DFT results

Task: estimate the DFT-PBEsol result for a sheet of Bi3SbTe6.
Answer: CBM depth below vacuum 4.45 eV

Q: What does DFT-PBEsol give for BaCaMn2Bi4 (P4mm) (+2% biaxial strain in the (100) plane) (remark: not the ground state)?
A: The computed band gap E$_{g}$ is 0.00 eV.

Q: What does DFT-PBEsol give for Zr2TiN3 (P21/m) (-1% biaxial strain in the (010) plane)?
A: The average volume per atom is 10.9 A^3/atom.

Task: estimate the DFT-PBE result for trigonal PbSiGe$_{2}$ (P3m1) (under biaxial strain of -1.6% in the (0001) plane).
Answer: ε$_{zz}$ (z normal to the (0001) plane) 1.087 %

Q: What does DFT-PBEsol give for Hg2TeS (Ima2)?
A: The DOS within ~0.2 eV of E$_{F}$ is 0.389 states/eV per atom.

Task: estimate the DFT-PBE result for cubic TiMoRe$_{2}$ (Fm$\bar{3}$m) (under biaxial strain of -3% in the (110) plane).
Answer: DOS within ~0.2 eV of E$_{F}$ 0.394 states/eV per atom, average Fermi velocity 4.151 10⁵ m/s, strain energy 46.14 meV per atom and mean biaxial stress (tension positive) -17.00 GPa

Task: estimate the r²SCAN+D4 result for rhombohedral BiAlO3 (R3c) (-2.25% biaxial strain in the (0001) plane).
Answer: m$_{e}$* 0.35 m₀

Task: estimate the DFT-r2SCAN result for orthorhombic CuGaS$_{2}$ (Pmm2).
Answer: average volume per atom 18.6 A^3/atom
As measured, CuGaS2 (I-42d) has a volume of 18.72 Å³/atom (diffraction).